Simulation summary

## YAl₂InN₄ (I4̄m2)
PET-MAD-S 1.6 (machine-learned potential) results
cell volume per atom: 11.2 A^3/atom

## ordered Sn₀.₃₇₅Si₀.₁₂₅Ge₀.₅ (R3), (0001) plane strained biaxially by +1%
revTPSS results
DOS within ~0.2 eV of E_F: 0.333 states/eV per atom

## MoVS₄ (P6̄m2), (0001) plane strained biaxially by -1.6%
PBE+D3(BJ) results
DOS within ~0.2 eV of E_F: 0.338 states/eV per atom
spin polarization near the Fermi level: -25.53 %
maximum spin magnetic moment on a single atom: 0.539 Bohr magnetons
strain energy: 7.099 meV/atom
average of the two in-plane principal stresses (tension taken as positive): -4.237 GPa

## Ta₃Mo₅ (Pmmm), (010) plane strained biaxially by -3%
DFT (r2SCAN) results
first-shell Ta bond distance (max.): 3.250 Å
strain perpendicular to the (010) plane: 3.150 %

## Co₂HfV₂ (I4/mmm)
DFT (PBEsol) results
DOS within ~0.2 eV of E_F: 0.827 states/eV per atom

## LiI (P63mc)
HSE06@PBE results
calculated bandgap energy: 5.25 eV
experimental value: LiI (P63mc): optical gap 6.12 eV (film, exciton spectrum)

## cubic perovskite LaTiO₃
DFT (PBE) results
DOS within ~0.2 eV of E_F: 0.420 states/eV per atom

## CuInTe2 (P-4m2)
PBE+D3(BJ) results
cell volume per atom: 27.0 A^3/atom
experimental value: CuInTe2 (I-42d): volume 29.33 Å³/atom (diffraction)

## Al₃N₂As (Imm2)
DFT (PBE) results
calculated bandgap energy: 0.00 eV

## hcp Cd (P63/mmc)
DFT (PBEsol) results
volumetric mass density: 8.851 g/cm³
average nearest-neighbor distance: 2.937 Å
a: 2.937 Å
lattice constant c: 5.647 Å
average nearest-neighbor distance at the 12-coordinate Cd site: 3.115 Å
experimental value: density 8.642 g/cm³ (hexagonal, 293 K), a = 2.98, c = 5.63 Å (hcp, 298 K)

## Sr₂CuWO₆ (I4/m), +3% strain applied along the [100] axis
DFT (PBE) results
remark: doubtful
net magnetic moment μ: 0.10 μB per atom

## InGaAl₂O₆ (Cm), (010) plane strained biaxially by +1.5%
PET-OMat-S (machine-learned potential) results
strain energy: 4.945 meV/atom
average of the two in-plane principal stresses (tension taken as positive): 4.637 GPa